Q: What does PBE+U give for Cr2V4O13 (space group No. 69)?
A: The largest atomic spin magnetic moment is 2.490 μB.

Q: What does DFT-PBEsol give for a free-standing 2D crystal of Fe2BiCl?
A: The largest atomic spin magnetic moment is 2.501 μB.

Task: estimate the DFT-PBE result for a free-standing 2D crystal of VSeTe (on the lattice of MoSeTe).
Answer: largest atomic spin magnetic moment 0.982 μB

Q: What does optB86b-vdW give for ReNa2Cl6 (space group No. 148) (remark: not the ground state)?
A: The largest atomic spin magnetic moment is 2.351 μB.

Task: estimate the RPBE result for Fe2IrPd (space group No. 123) (-0.8% biaxial strain in the (001) plane).
Answer: largest atomic spin magnetic moment 2.836 μB

Q: What does PBE+U give for Eu5Ir3Pb2 (space group No. 199)?
A: The largest atomic spin magnetic moment is 6.770 μB.

Q: What does PBE+U give for MnVO2F2 (space group No. 40)?
A: The largest atomic spin magnetic moment is 4.580 μB.

Task: estimate the PBE+U result for CaCo2B2O7 (space group No. 161).
Answer: largest atomic spin magnetic moment 3.040 μB

Task: estimate the DFT (LDA) result for FeOF (space group No. 31) (-3.6% biaxial strain in the (001) plane).
Answer: largest atomic spin magnetic moment 3.758 μB
As measured, unstrained FeOF (tetragonal, P42/mnm) has an ordered moment of 4.8 μB (for Fe, neutron diffraction).

Task: estimate the DFT-PBEsol result for CaMn2Sb2 (space group P-3m1) (-2.4% biaxial strain in the (0001) plane).
Answer: largest atomic spin magnetic moment 3.556 μB, elastic strain energy 6.660 meV atom⁻¹ and direction-averaged in-plane stress σip (positive for tension) -1.696 GPa
Experiment gives unstrained CaMn2Sb2 (trigonal CaAl2Si2-type, P-3m1) an ordered moment of 2.8 μB (for Mn, neutron diffraction).

Q: What does DFT-r2SCAN give for MgCr3Fe2O8 (space group No. 8)?
A: The largest atomic spin magnetic moment is 4.080 μB.

Q: What does rev-vdW-DF2 give for rhombohedral CrBr3 (-1.5% uniaxial strain along [1-100])?
A: The largest atomic spin magnetic moment is 2.900 μB, the elastic strain energy is 1.098 meV atom⁻¹ and the uniaxial tensile stress (negative in compression) is -0.849 GPa.
In experiments on CrBr3 (R-3), the ordered moment is 2.74 μB (for Cr, extrapolated to 0 K, by neutron diffraction, on a powder).

Q: What does DFT-HSE06 give for Sr2ZrRuO6 (space group No. 87) (-3% biaxial strain in the (001) plane) (remark: doubtful: the run may have ended in a false, metastable or unconverged electronic or spin state)?
A: The largest atomic spin magnetic moment is 1.509 μB.

Task: estimate the DFT (LDA) result for MnPSe3 (space group No. 12) (on the lattice of MnPTe3).
Answer: largest atomic spin magnetic moment 2.764 μB
Measurements on MnPSe3 (R-3) find an ordered moment of 4.67 μB (for Mn, give or take 0.15, at 15 K, by neutron total scattering, on a powder).

Task: estimate the DFT-r2SCAN result for BaCo2HfO6 (space group No. 167).
Answer: largest atomic spin magnetic moment 2.900 μB

Task: estimate the DFT-PBEsol result for Gd2SiMoO8 (space group No. 82) (-1.5% biaxial strain in the (001) plane).
Answer: largest atomic spin magnetic moment 6.786 μB, elastic strain energy 5.537 meV atom⁻¹ and direction-averaged in-plane stress σip (positive for tension) -4.805 GPa